Computed values

Calculations on LiH in Fm-3m with PBE0@PBE yield a calculated band gap of 4.61 eV.

With DFT-r2SCAN, we obtain for fcc La (+1% (001) biaxial strain) a D(E) averaged from about 0.2 eV below to about 0.2 eV above EF of 1.833 states/eV per atom, a ⟨vF⟩ of 4.278 10⁵ m/s, an unscreened plasma energy averaged over polarisation directions of 5.397 eV, a bare in-plane plasma frequency ωp,ab of 5.402 eV, a ħω_p,c of 5.387 eV and a ⟨ρλ⟩ (orientational average) of 8.094 10⁻¹⁶ Ω m².

Calculations on 3R-CaSi2 ([1-100] axis strained uniaxially by -1.2%) with DFT (LDA) yield a D(E) averaged from about 0.2 eV below to about 0.2 eV above EF of 0.244 states/eV per atom and a ⟨vF⟩ of 4.113 10⁵ m/s.

With Stillinger-Weber (force field), we obtain for wurtzite ZnS in P63mc, #186 a V/N of 19.7 Å³ per atom. Experiment gives it a volume of 19.81 Å³/atom (diffraction).

Calculations on rock-salt NbC in Fm-3m (-0.75% uniaxial strain along [001]) with DFT-PBEsol yield a resistivity ρ at 300 K of 17.5 uOhm cm. Experimentally, unstrained NbC (Fm-3m) has a resistivity of 51.1 μΩ cm (298 K).

With DFT-PBEsol, we obtain for Ag (+3% [001]/[110] shear strain) a mean nearest-neighbor separation of 2.835 angstrom, a shortest Ag–neighbor distance in the first coordination shell of 2.835 angstrom and a maximum first-shell Ag–neighbour separation r_max of 2.896 angstrom.

With DFT-PBE, we obtain for hexagonal WC in P-6m2, #187 (+3% (0001) biaxial strain, out-of-plane dimension fixed) a ρ0λ within the basal plane of 23.06 10⁻¹⁶ Ω m², a ρλ figure of merit for c-axis transport of 35.61 10⁻¹⁶ Ω m², an energy difference ΔE with respect to the unstrained lattice of 50.43 meV/atom and an avg. in-plane stress (+ = tension) of 23.90 GPa.

With PET-OMAD-S (machine-learned potential), we obtain for marcasite FeS2 in Pnnm a V/N of 13.0 Å³ per atom. As measured, it has a volume of 13.61 Å³/atom (diffraction).

With DFT-PBE, we obtain for NaAg2 in Fd-3m (+0.5% biaxial strain in the (001) plane) a V/N of 21.9 Å³ per atom. As measured, unstrained NaAg2 (Fd-3m) has a volume of 20.72 Å³/atom (diffraction).

Calculations on GaBP2 in R3m, #160 with HSE06@PBE yield a calculated min. direct gap of 2.091 eV.

With DFT-PBEsol, we obtain for indium antimonide (InSb) (8 GPa) a K0 of 79 GPa. Experimentally, InSb (F-43m) at ambient pressure has a bulk modulus of 46.5 GPa (300 K, from single-crystal elastic constants).

With DFT-r2SCAN, we obtain for hafnium zirconium niobium nitride (Hf2ZrNbN4) in I-4m2, #119 a single-crystal elastic constant C33 of 611.0 GPa, a single-crystal elastic constant C44 of 114.2 GPa, a Hill-averaged Poisson ratio of 0.266, a vL (polycrystal) of 6.766 km/s, a transverse elastic wave velocity in the polycrystal of 3.822 km/s and a Debye temperature from elastic constants of 560.6 K.